DFT results

Compound, Symmetry, Functional, Remark, Result, measured
TmNi₂Sn, P6₃/mmc, DFT-r2SCAN, -, heat of formation -0.51 eV/atom, -
Co₂FeCl₇, P1, r²SCAN+U, -, calculated density 3.02 g/cc; energy relative to competing phases 37 meV per atom, -
La₂CoAl₂O₇, P-42₁m, r²SCAN+U, -, V/N 13.9 Å³ per atom, -
copper(I) chloride (CuCl), P6₃, DFT-r2SCAN, -, V/N 29.3 Å³ per atom, CuCl (P63mc): volume = 21.25 Å³/atom (diffraction)
ordoñezite (zinc antimonate), -, DFT-PBE, -, V/N 11.8 Å³ per atom, volume = 11.19 Å³/atom (diffraction)
RuIrCu₂Zn₄, Amm2, DFT-r2SCAN, -, net magnetization 0.00 μB per atom, -
BaPt2Zn3, P6/mmm, DFT-r2SCAN, -, calculated density 10.24 g/cc; energy relative to competing phases 31 meV per atom; cohesive energy Ec 3.57 eV/atom; DOS at the Fermi level 0.33 per eV per atom, -
LiRhTiO₄, Pm, DFT-r2SCAN, -, V/N 10.3 Å³ per atom, -
NaTcO₃, Pnma, DFT-PBE, -, calculated density 4.95 g/cc; energy relative to competing phases -5 meV per atom; cohesive energy Ec 5.08 eV/atom; DOS at the Fermi level 0.35 per eV per atom, -
ScCrIr₂B₂, Cmmm, DFT-r2SCAN, -, V/N 12.5 Å³ per atom, -
Hf₂Co₃Si₄, Cmce, DFT-r2SCAN, -, calculated density 9.15 g/cc; energy relative to competing phases 4 meV per atom; cohesive energy Ec 5.76 eV/atom; DOS at the Fermi level 0.45 per eV per atom, -
double perovskite Cs₂BiInBr₆, -, DFT-HSE06, -, calculated band-gap energy 0.78 eV, -
Gd₂BiO₂, I4/mmm, DFT-r2SCAN, -, maximum local magnetic moment 6.85 μ_B; μ_0M_s 0.00 T; absolute spin polarisation at the Fermi level 0.0 %; magnetic energy difference ΔE = E_other − EFM (lowest-energy other order) -8 meV per magnetic atom, -
vanadium(III) oxyfluoride (VOF), P2₁/c, DFT-PBE, -, heat of formation -2.39 eV/atom, -
cubic perovskite CsHgCl₃, -, r²SCAN+rVV10, -, V/N 29.5 Å³ per atom, volume = 32.20 Å³/atom (diffraction)
ThCo₃Ni₂, Cmmm, DFT-r2SCAN, -, maximum local magnetic moment 1.76 μ_B; μ_0M_s 0.66 T; absolute spin polarisation at the Fermi level 65 %; magnetic energy difference ΔE = E_other − EFM (lowest-energy other order) 35 meV per magnetic atom, -
HoLuS₃, R32, DFT-HSE06, 4f levels left out, calculated band-gap energy 3.32 eV, -
ZnGa₂GeN₄, I-4, r²SCAN+rVV10, -, V/N 11.3 Å³ per atom, -
PbPd₂O₆, P-31m, the Wannier-Mott model (on r²SCAN's masses and permittivity), -, Eb (Wannier-Mott) 0.159 eV; Wannier exciton Bohr radius aX 5.9 Å, -
CsCd₂PBr₂, P-4m2, DFT-r2SCAN, -, calculated density 4.63 g/cc; energy relative to competing phases 18 meV per atom; cohesive energy Ec 2.49 eV/atom, -
CoNi₃H, Pm-3m, DFT-r2SCAN, -, heat of formation 0.06 eV/atom, -
cuprite (cuprous oxide), -, DFT-HSE06, -, calculated band-gap energy 2.03 eV, "band gap = 2.17 eV (cuprite, single crystal, 1.2 K, optical absorption)"
CsNaSnSe₂, Pnma, r²SCAN+rVV10, -, heat of formation -1.05 eV/atom, -
Zr₂RhPd, P4/mmm, DFT-r2SCAN, -, calculated band-gap energy 0.00 eV, -